Experimentally, TiCo2Al (Fm-3m) has an ordered moment of 0.35 μB (for Co). We ran LDA on L21 TiCo2Al and found that its density of states within about 0.4 eV of the Fermi level is 0.607 states/eV per atom, its spin polarisation near the Fermi level is 34.45 % and its largest spin moment on one atom is 0.558 μB. We ran r²SCAN on strontium hydride fluoride [P4/nmm] and found that its lattice constant a is 4.120 Å and its lattice constant c is 5.823 Å. When Na2Cd2AsP [P-4m2] is calculated with PBEsol, the shear modulus (Hill average) is 27.56 GPa, the Young's modulus (Hill average) is 69.37 GPa, the energy of mixing from NaCdAs and NaCdP in the F-43m structure is 3.061 meV/atom, the Poisson's ratio (Hill average) is 0.258, the longitudinal speed of sound in a polycrystal is 4.230 km/s and the transverse speed of sound in a polycrystal is 2.414 km/s. We ran r²SCAN on substitutional zinc on the gallium site in In2GaSb3 [C2/m] (1 in 4) and found that its density of states within about 0.4 eV of the Fermi level is 0.343 states/eV per atom. When V8Ru [I4/mmm] is calculated with MS-PBEl (remark: doubtful: it includes the strain energy of another functional's geometry), the formation energy is -0.18 eV/atom. We ran SOGGA on europium trifluoride [Pnma] and found that its largest spin moment on one atom is 5.932 μB. We ran PET-OMat-S (machine-learned potential) on VCu2 [I4/mmm] and found that its lowest optical phonon at the zone centre (negative if imaginary) is 151.2 cm⁻¹. We ran PBEsol on Pt substituting for Au in Au2CuSn3 [Cmcm] (25% Pt) and found that its density of states within about 0.4 eV of the Fermi level is 0.380 states/eV per atom. We ran HSE06 on a Sc3In2Se6(010) slab [C2/m] (5.8 Å film) and found that its computed band gap is 0.00 eV. We ran rMS-RPBEl on the (110) surface of La3AuZn2 [P4/mmm] (10.5 Å film) and found that its density of states within about 0.2 eV of the Fermi level is 0.875 states/eV per atom. We ran BEEF-vdW on the (100) surface of HfPtPd2 [I4/mmm] (4.0 Å film) (remark: doubtful: it includes the strain energy of another functional's geometry) and found that its surface energy is 1.84 J/m2. When substitutional zirconium on the vanadium site in TiVMo6 [P4/mmm] (1 in 4) is calculated with MS1 (remark: doubtful: it includes the strain energy of another functional's geometry), the substitution energy is 0.82 eV.